First-principles data

Formula & Symmetry & Case & Method & Remark & Result & lab value \\
\hline
Be8Se5S3 & I-4m2 & - & DFT (LDA) & doubtful: it includes the strain energy of another functional's geometry & ΔE_mix vs. F-43m BeSe and F-43m BeS 11.85 meV/atom & - \\
zinc-blende CdSe & - & at a pressure of 1.5 GPa & DFT-PBEsol & - & calculated minimum vertical band gap 0.527 eV & CdSe (sphalerite, F-43m) at ambient pressure: band gap 1.7 eV (300 K, direct) \\
CaF2 & Fm-3m & +1.5% uniaxial strain along [001] & HSE06@PBE & - & calculated band gap 9.40 eV & unstrained CaF2 (Fm-3m): band gap 11.8 eV \\
cubic perovskite CaNiH3 & - & - & DFT-PBEsol & - & DOS near EF (about ±0.2 eV) 0.166 states/eV per atom & - \\
fcc Cu & - & at a pressure of 4.5 GPa & EAM (force field) & - & atomic volume 11.4 Å3/atom & Cu (Fm-3m) at ambient pressure: volume 11.49 Å³/atom (180 K, diffraction) \\
PtAl & R-3m & - & DFT-PBEsol & - & D_calc 12.56 g/cm³; average nearest-neighbor distance ⟨dNN⟩ 2.622 Å; a-axis length 2.897 Å; unit cell dimension c 12.12 Å; avg. NN distance at the Al site (12 neighbors) 2.760 Å & PtAl (P213): density 12.8 g/cm³ (X-ray) \\
rhombohedral LiNCO & R3m & - & HSE06@PBE & - & calculated band gap 6.26 eV & - \\
cubic intermetallic ScAl3 & Pm-3m & with the lattice vectors of ScPt3 & DFT-PBEsol & - & electron-phonon coupling constant λ 0.158; electron mean free path at room temperature 29.27 nm & - \\